DFT results

[PBE+D3(BJ)] AlNbN2Br2 (Pm), +1% (100) biaxial strain: volume per atom = 17.5 A^3/atom
[DFT-LDA] cuprous chloride (F-43m), in the CuBr lattice: elastic stiffness c44 = 21.95 GPa, Voigt-Reuss-Hill Poisson ratio ν_VRH = 0.317, longitudinal acoustic velocity (polycrystalline average) = 3.689 km/s, transverse elastic wave velocity in the polycrystal = 1.910 km/s, Debye temperature ΘD from the average sound velocity = 231.3 K; vs observed: unstrained CuCl (nantokite, F-43m): C44 13.6 GPa; unstrained CuCl (sphalerite, F-43m): Debye temperature 240 K (300 K); unstrained CuCl (zincblende, F-43m): Poisson's ratio 0.396 (Hill average from single-crystal stiffnesses, ultrasonic pulse), longitudinal speed of sound 3.512 km/s (Hill average from single-crystal stiffnesses, ultrasonic pulse), transverse speed of sound 1.456 km/s (Hill average from single-crystal stiffnesses, ultrasonic pulse)
[PET-MAD-S 1.6 (machine-learned potential)] NbTaGa6 (C2/m) (remark: without LO-TO splitting): highest phonon wavenumber at q = 0 (without LO–TO splitting) = 244 1/cm
[PET-MAD-S 1.6 (machine-learned potential)] Y2NF2Br (P-6m2): volume per atom = 17.8 A^3/atom
[PET-OMAD-S (machine-learned potential)] SnSi2 (I-4m2), -2.25% biaxial strain in the (001) plane, other dimensions held: E_strain = 12.23 meV per atom, average in-plane normal stress (+ tensile, − compressive) = -3.744 GPa
[GGA-PBEsol] Sc3Ge2Cl (P-3m1): volume per atom = 20.2 A^3/atom
[DFT-LDA] GeSi5N8 (R-3m), biaxially strained by -3% in the (0001) plane, cell otherwise fixed: calculated smallest direct gap = 2.651 eV
[WC] Ga3PAs2 (P3m1): hole effective mass mh* harmonically averaged over directions = 0.103 mₑ
[GGA-PBEsol] CoNiSi4 (P4/mmm), +2% biaxial strain in the (001) plane (remark: without LO-TO splitting): highest phonon wavenumber at q = 0 (without LO–TO splitting) = 444 1/cm
[GGA-PBEsol] WRuN2 (Cc): calculated band gap = 0.00 eV
[GGA-PBE] GeSi3O8 (Cmmm): effective mass of electrons = 0.41 mₑ
[GGA-PBEsol] hexagonal divanadium nitride: formation energy per atom = -1.08 eV/atom; vs observed: formation enthalpy -264.5 kJ/mol, or -0.9138 eV/atom (298 K)
[PBE+D3(BJ)] BiYO2Te (I4mm): εs = 47.6
[GGA-PBEsol] AuCu I, +2% (001) biaxial strain: volume per atom = 14.3 A^3/atom; vs observed: unstrained AuCu (P4/mmm): volume 14.39 Å³/atom (diffraction)
[GGA-PBEsol] GeSn2C2 (R3m): formation energy per atom = 0.57 eV/atom
[HSE06@PBE] PbIn2ZrO6 (R32), at 3 GPa: calculated smallest direct gap = 3.477 eV